DFT results

compound  symmetry  system  observed  functional  remark  ionization potential [eV]
ordered Rb$_{0.5}$Li$_{0.5}$Cl  No. 129  (100) surface, t$_{film}$ = 9.4 Å  -  HSE12s  -  7.6
Rb$_{2}$H$_{2}$Te  No. 15  (010) surface, t$_{film}$ = 5.9 Å  -  PBEsol  -  3.4
ordered GaP$_{0.5}$Sb$_{0.5}$  No. 156  (11-20) surface, t$_{film}$ = 10.2 Å  -  r²SCAN+rVV10  -  5.0
BaSnO$_{3}$ (barium metastannate)  No. 148  (11-20) surface, t$_{film}$ = 8.5 Å  BaSnO3 (Pm-3m): ionisation energy = 7.01 eV  HSE06  -  6.4
Mg$_{3}$MnO$_{4}$  No. 139  (100) surface, t$_{film}$ = 8.5 Å  -  r²SCAN+rVV10  not the ground state  2.5
ZrSe$_{2}$ (zirconium(IV) selenide)  No. 166  two-dimensional crystal, number of layers: 2  ZrSe2 (P-3m1): ionisation energy = 6.12 eV (single crystal, (001) face, photoemission)  vdW-DF-cx  -  5.7
CoPTe  No. 14  (010) surface, t$_{film}$ = 11.5 Å  -  r²SCAN+rVV10  -  5.0
vacancy-ordered double perovskite cesium hexabromostannate(IV)  -  (111) surface, t$_{film}$ = 6.2 Å  -  PBE0@PBE  -  7.5
Ga$_{2}$Al$_{2}$AsSb$_{3}$  No. 8  (010) surface, t$_{film}$ = 4.3 Å  -  PBEsol  -  5.1
Cd$_{2}$GeSe$_{4}$  No. 121  (101) surface, t$_{film}$ = 10.5 Å  -  HISS  -  6.8
Pt$_{3}$Se$_{4}$Te$_{2}$  -  two-dimensional crystal  -  TM  doubtful  5.0
YSc4N5  C2/m  (100) surface, 9.3 Å film  -  PBEsol  -  3.8